| formula | space group | theory | result | measured |
|---|---|---|---|---|
| LiMg2Hg2 | P4/mbm, tetragonal | r2SCAN | hyperbolic bandwidth 0.00 eV; C* (CIE L*C*h) 3; CIELAB lightness 90; a* (+ red, − green) 2; color coordinate b* 3; smallest eigenvalue of the plasma frequency tensor 5.91 eV | - |
| LiBeP | P6_3mc, hexagonal | at 0 K, PBEsol | largest clamped electro-optic coefficient 1.27 pm/V; maximum clamped electro-optic figure of merit n³r 42.9 pm/V; maximum ratio of clamped n³r to the dielectric constant in the field direction 2.60 pm/V | - |
| double perovskite Ba2YSbO6 | - | the Bethe-Salpeter equation (on r2SCAN's bands) | BSE-calculated electron–hole binding energy of the lowest-lying spin-singlet exciton 0.561 eV; singlet–triplet energy gap ΔE_ST 231.2 meV | - |
| InGaS3 | P3m1, trigonal | G0W0 with spin-orbit coupling | calculated VBM–CBM gap 2.29 eV | InGaS3 (P61): band gap = 2.73 eV (imaging spectroscopic ellipsometry) |